At the HSE06@PBE level, the neutral N vacancy (site 1 of 4) in AlB<sub>5</sub>N<sub>6</sub> (R3) (48 atoms per supercell) shows a calculated largest energy gap near the Fermi level of 2.143 eV, a calculated energy of the lowest unoccupied state relative to the highest occupied state of 1.207 eV, a net magnetic moment of the simulation cell (spin only) of 1 Bohr magnetons and a max. atomic spin moment m<sub>s</sub> of 0.139 Bohr magnetons.
At the DFT (PBE) level, Re (rhenium) (Cmcm) shows a V/N of 14.9 Å^3/atom. Experiment gives Re (P63/mmc) a volume of 14.71 Å³/atom (diffraction).
At the DFT-LDA level, the neutral Al vacancy (site 1 of 5) in Al<sub>5</sub>InN<sub>6</sub> (Cm) (36-atom supercell, referenced to the pure elements) (remark: doubtful: it includes the strain energy of another functional's geometry) shows a defect formation energy of 9.75 eV.
At the DFT-LDA level, the (100) facet of Li<sub>3</sub>Cl<sub>2</sub>I (I4/mmm) (film thickness 9.7 Å) (remark: doubtful: the cell's symmetry or starting geometry may have kept it from a lower structure) shows a calculated band gap of 2.82 eV.
According to DFT (PBE), the (001) surface of TaSi2 (I4/mmm) (8.2 Å film) has a vacuum work function of 4.14 eV. Measurements on TaSi2 (P6422) find a work function of 4.75 eV.
According to DFT (PBEsol), dolomite MgCaC<sub>2</sub>O<sub>6</sub> has a V/N of 10.6 Å^3/atom. Measurements on MgCaC2O6 (R-3) find a volume of 10.67 Å³/atom (diffraction).
At the PBEsol+D3(BJ) level, a 2D slab of Cd<sub>2</sub>SbPS<sub>6</sub> (Cm) (2 ML) (remark: doubtful) shows an ionisation energy of 5.97 eV.
According to r2SCAN meta-GGA, a neutral Zr-on-Ti antisite in ZrTiN2 (R-3m) (28-atom cell) has a DOS within ~0.4 eV of E<sub>F</sub> of 0.386 states/eV per atom.
According to PET-OMat-S (machine-learned potential), the neutral S vacancy in CuInS<sub>2</sub> (copper indium sulfide) (P6<sub>3</sub>/mmc) (32-atom supercell, referenced to the pure elements) has a defect formation energy of 2.35 eV.
At the PET-OMat-S (machine-learned potential) level, the (10-10) facet of ZrS (zirconium monosulfide) (P6<sub>3</sub>/mmc) (film thickness 8.7 Å) shows a surface energy of 1.00 J/m².
According to PET-MAD-S 1.6 (machine-learned potential), an Y-on-Ba substitution in ThCr2Si2-type Pd<sub>2</sub>BaAs<sub>2</sub> (I4/mmm) (substituted fraction x = 1/5) has a substitution energy of 0.03 eV.
According to PET-OMat-S (machine-learned potential), Ru<sub>2</sub>GeSi (P4/mmm) has a lowest optical phonon frequency at Γ (imaginary shown as negative) of 95.17 cm⁻¹.
According to DFT (PBE), the (010) facet of AgLi<sub>2</sub>Br<sub>3</sub> (C2/m) (film thickness 12.0 Å) has a calculated band gap of 2.57 eV.
According to r2SCAN+rVV10, HfSiO<sub>4</sub> (hafnium orthosilicate) (I4<sub>1</sub>md) has a ΔE<sub>f</sub> of -3.21 eV atom⁻¹. Experiment gives HfSiO4 (I41/amd) a formation enthalpy of -2050 kJ/mol, or -3.542 eV/atom (powder, 298 K, drop solution calorimetry).
According to r2SCAN meta-GGA, a Nb-on-Ta substitution in MoTaC<sub>2</sub> (P-6m2) (25% Nb doping) has a lattice constant a of 2.973 Å, a lattice parameter c of 5.695 Å, an average distance from the dopant site to its 6 nearest neighbors of 2.274 Å and a ΔV/V (per-atom volumes) of 0.097 %.
At the DFT (PBE) level, the (11-20) surface of Na3ClI2 (P-3m1) (8.8 Å film) shows a surface energy of 0.18 J/m².
At the rev-vdW-DF2 level, the neutral W vacancy in WVN<sub>2</sub> (Imm2) (32 atoms per supercell) shows a DOS within ~0.4 eV of E<sub>F</sub> of 0.312 states/eV per atom.
According to PET-MAD-S 1.6 (machine-learned potential), the (001) facet of rock-salt lutetium mononitride (film thickness 9.5 Å) has a surface energy of 1.52 J/m².
At the RPBE level, the (100) facet of R-niobia (film thickness 6.4 Å) shows an ionisation energy of 5.39 eV. Experimentally, Nb2O5 (phase not stated) has an ionisation energy of 7.79 eV.
At the r2SCAN meta-GGA level, a 2D slab of VTa<sub>2</sub>S<sub>6</sub> (remark: doubtful: it includes the strain energy of another functional's geometry) shows a mixing energy relative to isostructural TaS<sub>2</sub> and VS<sub>2</sub> sheets of -14.14 meV atom⁻¹.
According to PET-OMat-S (machine-learned potential), Al<sub>2</sub>InN<sub>3</sub> (Cm) has a ΔE<sub>f</sub> of -0.87 eV atom⁻¹.
At the DFT (PBEsol) level, the (001) facet of Ti<sub>2</sub>GeSi<sub>3</sub> (P2/c) (film thickness 4.3 Å) shows a surface energy of 1.92 J/m².
According to WC, a (001)-oriented slab of Co<sub>2</sub>Rh (~12 Å thick ({110} of the parent cubic lattice), outermost Co replaced by Fe) has a magnetization M of 1.57 μ_B/atom.
According to r2SCAN meta-GGA, the (110) facet of B2 cobalt aluminide (Pm-3m) (film thickness 10.1 Å) (remark: doubtful: it includes the strain energy of another functional's geometry) has a surface energy of 2.47 J/m².